Calculated properties

When rhombohedral cadmium hafnium titanium oxide (Cd₂HfTiO₆) [R3, No. 146] is calculated with r²SCAN, the calculated bandgap is 3.58 eV.
We ran HSE06 on Pd4In3Sn3 [P-1] (remark: doubtful: it includes the strain energy of another functional's geometry) and found that its formation enthalpy is -0.54 eV atom⁻¹.
When Lu2O [P-3m1] is calculated with HSE06 (remark: doubtful: it includes the strain energy of another functional's geometry), the formation enthalpy is -1.81 eV atom⁻¹.
When tetragonal CdCuGe₂As₄ [I4̄, No. 82] is calculated with MACE-MPA-0 (machine-learned potential), the min. optical phonon freq. at Γ (imag. as negative) is 50.30 cm⁻¹.
When YN2 [Fm-3m] is calculated with PET-OMat-S (machine-learned potential), the cell volume per atom is 14.0 Å³/atom.
We ran r²SCAN on tetragonal Fe₅BGe₂ [I4/mcm, No. 140] (lattice parameters set to Fe₅BSi₂ values) and found that its total magnetic moment per atom is 1.32 μ_B/atom.
We ran PET-OMAD-S (machine-learned potential) on BaPd2 [P6/mmm] and found that its compression modulus is 61 GPa.
When hexagonal molybdenum rhenium selenide (MoReSe₄) [P6̄m2, No. 187] is calculated with PBEsol+SOC (remark: doubtful: the run may have ended in a false, metastable or unconverged electronic or spin state), the total magnetic moment per atom is 0.06 μ_B/atom.
When triclinic C₁₀H₁₀O₄Te₂ [P1̄, No. 2] is calculated with PBEsol, the calculated direct band gap is 2.619 eV.
We ran PBEsol on tetragonal Sc₃TiPd₄ intermetallic [I4/mmm, No. 139] (biaxially strained by -1% in the (001) plane) and found that its cell volume per atom is 16.8 Å³/atom.
When CrPt6Pb [P4/mmm] is calculated with SevenNet-l3i5 (machine-learned potential), the formation enthalpy is -0.19 eV atom⁻¹.
When tetragonal SiSn [I4̄, No. 82] is calculated with BEEF-vdW, the cell volume per atom is 27.8 Å³/atom.
When Y4Ni2ZnGa [R-3m] is calculated with PET-OMat-S (machine-learned potential), the cell volume per atom is 21.1 Å³/atom.
We ran r²SCAN on cubic Ni₂CoSn intermetallic [F4̄3m, No. 216] and found that its total magnetic moment per atom is 0.52 μ_B/atom.
We ran PET-OMat-S (machine-learned potential) on scheelite-type YVO4 [I41/a] and found that its cell volume per atom is 12.2 Å³/atom. In experiments on YVO4 (I41/amd), the volume is 13.28 Å³/atom (diffraction).
We ran r²SCAN on Ti₄SiC₃ MAX phase and found that its formation enthalpy is -0.99 eV atom⁻¹.